Experimentally, Li3O4Ta (alloy, Fm-3m) has a band gap of 4.65 eV. With HSE06, we obtain for Li3O4Ta in C2/m, No. 12 a theoretical band gap of 4.34 eV.
With r²SCAN, we obtain for CHfMo3N3 in P4mm, No. 99 a formation enthalpy of -0.53 eV/atom.
Calculations on Mg3Se2Te in Imm2, No. 44 with HLE16 (remark: doubtful) yield a hole effective mass m_h* harmonically averaged over directions of 0.992 m_e.
With r²SCAN, we obtain for SrAg2Te2 in I4/mmm an electron band mass of 0.24 m_e.
With SOGGA, we obtain for Ta4W in R-3m, No. 166 (-4.5% uniaxial strain along [11-20]) a theoretical band gap of 0.00 eV.
With MACE-MPA-0 (machine-learned potential), we obtain for As2La in P21/m, No. 11 a formation enthalpy of -1.00 eV/atom.
With optPBE-vdW, we obtain for CuPdZr in I4mm, No. 107 a mean atomic volume of 16.8 Å³/atom.
Calculations on Pt8Ta in I4/mmm, No. 139 with HSE06 yield a formation enthalpy of -0.51 eV/atom.
Calculations on CuGaNiRu in F-43m, No. 216 with vdW-DF2 yield a formation enthalpy of 0.00 eV/atom.
With r²SCAN, we obtain for WPtAu in I4mm a mean atomic volume of 16.0 Å³/atom.
Calculations on ClI2Li3 in Imm2, No. 44 with PBEsol (remark: without LO-TO splitting) yield an ω_max(Γ) of 361 1/cm.
With r²SCAN, we obtain for ordered K2Se0.5Te0.5 in P4/mmm, No. 123 a lowest ω_opt(Γ) (< 0 if imaginary) of 65.95 1/cm, a directionally averaged lattice thermal conductivity κ_L at room temperature of 1.994 W/(m K), a κ_ph(300 K) perpendicular to the c axis of 2.066 W/(m K), a κ_L,c(300 K) of 1.851 W/(m K) and an average lattice thermal conductivity of the isotopically pure crystal at room temperature of 2.012 W/(m K).
Calculations on Cu3C in R-3c with r²SCAN yield a density of electronic states g(E) within roughly 0.4 eV on either side of the Fermi level of 0.479 states/eV per atom.
Calculations on AgMg3Pt2 in P4/mmm, No. 123 with SevenNet-l3i5 (machine-learned potential) yield a lowest ω_opt(Γ) (< 0 if imaginary) of 60.96 1/cm.
With rev-vdW-DF2, we obtain for F6K2PbSn in Pm, No. 6 (remark: doubtful: it includes the strain energy of another functional's geometry) a mixing energy relative to KSnF3 and KPbF3 in the P21/m structure of 1.911 meV/atom.
With PBEsol, we obtain for Ca2Mg3Pd in R-3m, No. 166 an isotropically averaged Drude plasma energy of 4.915 eV, a ħω_p,ab of 4.896 eV, an intraband plasma frequency ω_p (E ∥ c) of 4.954 eV, a product of resistivity and electron mean free path, averaged over directions of 14.23 10⁻¹⁶ Ω m², a ρ_0λ within the basal plane of 14.10 10⁻¹⁶ Ω m² and a ρλ figure of merit for c-axis transport of 14.51 10⁻¹⁶ Ω m².
Calculations on Bi2ClInSe2Te2 in Cm, No. 8 with MS-PBEl yield a hole effective mass m_h* harmonically averaged over directions of 0.320 m_e.
Calculations on BPt2 in Pnnm, No. 58 with PBEsol yield an electrical resistivity at 300 K of 12.9 μΩ cm.
With HSE06, we obtain for C3Ga4 in R-3m, No. 166 (+0.8% biaxial strain in the (0001) plane) a lowest ω_opt(Γ) (< 0 if imaginary) of 99.70 1/cm.
Calculations on Al2As2InP in P3m1, No. 156 (+2% uniaxial strain along [0001]) with PBEsol (remark: without LO-TO splitting) yield an ω_max(Γ) of 402 1/cm.
Calculations on ordered MoTa0.5Nb0.5C2 in Pmmm, No. 47 with BEEF-vdW yield a mean atomic volume of 10.9 Å³/atom.
With r2SCAN+D3(BJ), we obtain for S4Sc2Sn in R-3m, No. 166 (on the lattice of Sc2GeS4) a theoretical band gap of 0.00 eV.
Calculations on CoFe2Ni3 in P2/m, No. 10 (on the lattice of Fe2CoPt3) with HSE12s yield a density of electronic states g(E) within roughly 0.2 eV on either side of the Fermi level of 0.275 states/eV per atom, a spin polarisation near the Fermi level of -16.11 % and a largest single-site spin moment (m_max) of 3.565 Bohr magnetons.
With vdW-DF-C09, we obtain for AlCd2 in Cmmm, No. 65 (on the lattice of Zn2Al) a density of electronic states g(E) within roughly 0.2 eV on either side of the Fermi level of 0.276 states/eV per atom.